Ga₄NAs₃ (Amm2); DFT (PBEsol) (remark: without LO-TO splitting); highest zone-center phonon frequency: 479 cm-1
scheelite ZrGeO₄; HSE06+BSE; binding energy of the lowest direct exciton: 0.670 eV; energy of the lowest bright exciton: 5.260 eV; refractive index at 589 nm with excitons: 2.131
MgCdBe₄Te₆ (P3m1); DFT (PBEsol); hole mass (harmonic mean over directions): 0.385 m_e; shear modulus (Hill average): 24.93 GPa; Young's modulus (Hill average): 64.14 GPa; elastic constant C11: 84.71 GPa; elastic constant C12: 29.24 GPa
Zn₆SeSTe₄ (I222); PET-OMAD-S (machine-learned potential); bulk modulus: 60 GPa
Ba2TiPbO6 (Amm2); DFT-LDA; mean electron effective mass: 0.54 m_e
CoMg (Pm-3m); MACE-MPA-0 (machine-learned potential) (remark: without LO-TO splitting); highest zone-center phonon frequency: 250 cm-1
K₂CdSnS₄ (I-4), under 0.5 GPa; DFT (PBEsol); static dielectric constant: 11.8
AlGa₃SbAs₃ (Pm); r2SCAN meta-GGA; hole mass (harmonic mean over directions): 0.151 m_e
NaInBr₄ (I-4); PET-OMat-S+D3(BJ) (machine-learned potential); elastic constant C11: 1.55 GPa; elastic constant C12: 8.32 GPa; elastic constant C13: 5.54 GPa; elastic constant C33: 6.86 GPa; elastic constant C44: 3.81 GPa
SrPtGe3 (I4mm); r²SCAN-L; density of states within about 0.2 eV of the Fermi level: 0.345 states/eV per atom
MgCu₂SiSe₄ (I-42m); r²SCAN+SOC; hole mass (harmonic mean over directions): 0.419 m_e
Zr₄RhCu (Cmmm); r²SCAN+rVV10; formation energy: -0.37 eV/atom
Pt5Rh (P4/mmm); DFT-LDA (remark: doubtful: it includes the strain energy of another functional's geometry); formation energy: 0.01 eV/atom
Hf3ZrO8 (P2/m); r²SCAN+rVV10; theoretical band gap: 4.32 eV
Ga4AlN2P3 (R3m); DFT (PBEsol); formation energy: -0.30 eV/atom
Cu2ZnCdV2O8 (C2/m), +4.5% biaxial strain in the (001) plane, other dimensions held; DFT (PBEsol); theoretical band gap: 1.11 eV
LaVO₄ (Pban); DFT (PBEsol); volume: 13.1 Å³/atom; vs experiment: LaVO4 (P21/c): volume 13.90 Å³/atom (293 K, diffraction)
AlP (P4₂/mnm), (100) in-plane biaxial strain of +1.5%; r²SCAN+D3(BJ)-ATM; static dielectric constant: 9.5; vs experiment: unstrained AlP (zincblende, F-43m): static permittivity 9.8 (298 K)
SrZn₂GaSi (I4mm); r2SCAN meta-GGA; lowest optical phonon at the zone centre (negative if imaginary): 83.11 cm⁻¹
CuSnSb₂ (Cmmm); HISS; bulk modulus: 64 GPa
Ba₂Ni₃ (P-3m1); DFT (PBEsol); density of states within about 0.4 eV of the Fermi level: 1.099 states/eV per atom
Ru₂Co₂PtNi (P4/mmm); PET-OMat-S (machine-learned potential); lowest optical phonon at the zone centre (negative if imaginary): 99.12 cm⁻¹
Ga₂Te₃ (I4₁md), (001) in-plane biaxial strain of -1.5%; r2SCAN meta-GGA; static dielectric constant: 9.4
Ga4BSb5 (I-4); vdW-DF3-opt1; formation energy: -0.01 eV/atom
InScO₂ (R-3m); MACE-MPA-0 (machine-learned potential); shear modulus (Hill average): 37.55 GPa; Young's modulus (Hill average): 99.31 GPa; elastic constant C11: 145.5 GPa; elastic constant C12: 50.93 GPa; elastic constant C13: 64.58 GPa; elastic constant C33: 201.0 GPa
HfCu₆Ga (P4/mmm); PET-OMat-S (machine-learned potential); volume: 13.6 Å³/atom
HgCd4SSe4 (R3m); PET-OMAD-S (machine-learned potential); elastic constant C44: 12.35 GPa; Poisson's ratio (Hill average): 0.374; longitudinal speed of sound in a polycrystal: 3.455 km/s; transverse speed of sound in a polycrystal: 1.550 km/s; elastic Debye temperature: 172.3 K
Cd₄ZnSeTe₄ (I-4m2), (001) in-plane biaxial strain of -2.25%; Stillinger-Weber (force field); energy relative to the unstrained cell: 7.245 meV/atom; mean in-plane stress, positive in tension: -1.639 GPa
fluorite-type BaBr₂ (Fm-3m); r2SCAN meta-GGA; formation energy: -2.67 eV/atom; vs experiment: BaBr2 (Pnma): formation enthalpy -755 kJ/mol (298 K)
Cd₅S₂Te₃ (I-4m2); WC; theoretical band gap: 0.64 eV
PtS₆F₂ (C2/m); DD-r²SCANH+SOC; theoretical smallest direct gap: 3.348 eV
FrNbN₂ (Fd-3m); DFT (PBEsol); volume: 21.9 Å³/atom